Computed values

Task: estimate the PBEsol+DMFT result for a N(O) center in CaCu6O8 [No. 225] (substitution level 1/32).
Answer: highest long-lived on-site d-electron moment in the paramagnetic (PM) phase 0.459 μB and largest unscreened (instantaneous) d-shell local moment 0.891 μB

Q: What does SOGGA give for Nb substituting for V in VMo4 [R-3m] (1 in 7)?
A: The DOS near EF (about ±0.4 eV) is 0.565 states/eV per atom.

Task: estimate the TASK result for Sr2HfPbO6 [No. 14].
Answer: computed minimum direct band gap 3.554 eV

Q: What does SevenNet-0 (machine-learned potential) give for a (11-20)-oriented CoPt3 surface [No. 166] (film thickness 5.4 Å)?
A: The specific surface energy is 1.96 J/m^2.

Task: estimate the PET-OMat-S (machine-learned potential) result for Co2PtPdSi2 [P4mm].
Answer: incompressibility 192 GPa

Q: What does HSE06 give for hexagonal close-packed metallic lithium?
A: The volume per atom is 20.7 Å³ per atom.
When it is measured, the volume is 21.34 Å³/atom (78 K, diffraction).

Task: estimate the r2SCAN result for a (100)-oriented Au3GeSb surface [No. 2] (film thickness 8.5 Å).
Answer: vacuum work function 4.66 eV

Task: estimate the WC result for the (001) surface of MgIn8 [I4/mmm] (9.8 Å film) (remark: doubtful).
Answer: DOS near EF (about ±0.2 eV) 0.390 states/eV per atom

Task: estimate the HSE06 result for a (001)-oriented Sr2SnS3 surface [No. 15] (film thickness 7.9 Å).
Answer: ionization potential (IP) 4.02 eV

Task: estimate the rev-vdW-DF2 result for Zr substituting for Mg in akimotoite (MgSiO3) [R-3] (1 in 8) (remark: doubtful: it includes the strain energy of another functional's geometry).
Answer: ΔE_sub 4.48 eV

Task: estimate the r2SCAN+D3(BJ) result for a (010)-oriented La3ScO6 surface [No. 38] (film thickness 18.7 Å).
Answer: specific surface energy 1.71 J/m^2

Task: estimate the r2SCAN result for a F(N) center (site 1 of 2) in Zr3CN2 [No. 187] (substitution level 1/12).
Answer: ΔE_sub -0.51 eV

Q: What does HSE06 give for a (11-20)-oriented HgSnSe surface [No. 156] (film thickness 8.3 Å)?
A: The computed minimum direct band gap is 1.727 eV.

Task: estimate the PBEsol result for a Cd(Al) center in CoPt2Al [No. 123] (substitution level 1/8).
Answer: DOS near EF (about ±0.4 eV) 1.065 states/eV per atom, spin polarization near EF -59.43 %, total spin magnetic moment of the cell 14.81 μB and maximum atom-resolved spin moment 1.612 μB

Q: What does r2SCAN give for HfTi2C2N [I4mm]?
A: The formation enthalpy is -1.34 eV per atom.

Task: estimate the PBEsol result for the (010) surface of Cu2CdGeSSe3 [Cm] (8.0 Å film).
Answer: electron affinity 4.28 eV

Q: What does AM05 give for a neutral Cl interstitial in TlHgInCl6 [P312] (27-atom cell)?
A: The computed widest gap in the density of states around EF is 1.567 eV and the computed HOMO-LUMO energy gap ΔEHL is 0.689 eV.

Q: What does r2SCAN give for Li2AgAsS4 [I-42m]?
A: The formation enthalpy is -0.70 eV per atom.

Q: What does r2SCAN give for a (001)-oriented Rb2TlBr3 surface [No. 71] (film thickness 14.3 Å)?
A: The specific surface energy is 0.21 J/m^2.

Q: What does mBEEF give for the (110) surface of MgNbCo2 [P4/mmm] (8.6 Å film) (remark: doubtful: it includes the strain energy of another functional's geometry)?
A: The specific surface energy is 2.00 J/m^2.

Task: estimate the r2SCAN result for Pt substituting for Co in Ti4CoAl3 [Cm] (1 in 5).
Answer: DOS near EF (about ±0.4 eV) 0.865 states/eV per atom

Task: estimate the r2SCAN+D3(BJ)-ATM result for a neutral V(Mo) center (site 2 of 4) in NbMo15 [No. 221] (supercell size: 32 atoms).
Answer: DOS near EF (about ±0.4 eV) 0.577 states/eV per atom

Q: What does optPBE-vdW give for a Co(Rh) center in RhCu2In [No. 123] (substitution level 1/8)?
A: The DOS near EF (about ±0.4 eV) is 0.325 states/eV per atom.

Q: What does HSE06 give for Zr3TiPt4Pd8 [No. 139]?
A: The energy relative to the composition-weighted average of ZrPtPd2 and TiPtPd2 in their P4/mmm forms is 3.016 meV per atom.

Q: What does EAM (force field) give for Fe2Ni3Al3 [No. 38]?
A: The incompressibility is 99 GPa.

Task: estimate the PET-OMat-S (machine-learned potential) result for an Au(Ir) center (site 1 of 2) in Ti2MnIr2NiAl2 [No. 115] (substitution level 1/8).
Answer: ΔE_sub 1.79 eV

Task: estimate the TPSS result for a Cl(Se) center (site 1 of 2) in LaIr4Se8 [No. 166] (substitution level 1/16).
Answer: DOS near EF (about ±0.4 eV) 0.288 states/eV per atom

Task: estimate the r2SCAN+rVV10 result for a (101)-oriented NiCu4Al5 surface [No. 123] (film thickness 5.8 Å).
Answer: specific surface energy 1.91 J/m^2

Q: What does PBEsol give for a Si(C) center in Ti4Sn2CP [No. 164] (substitution level 1/4)?
A: The ΔE_sub is 1.81 eV.

Q: What does PBEsol give for a neutral V(Y) center in Y3GaO [No. 221] (supercell size: 40 atoms)?
A: The DOS near EF (about ±0.4 eV) is 0.518 states/eV per atom.

Task: estimate the r2SCAN+rVV10 result for Sb substituting for Cd in Cu2CdSnTe4 [I-42m] (1 in 5).
Answer: computed widest gap in the density of states around EF 0.414 eV and computed HOMO-LUMO energy gap ΔEHL 0.000 eV

Task: estimate the r2SCAN result for Ba2MgGa2As4 [No. 12].
Answer: average bond length from Ba to its 7 closest atoms 3.395 Å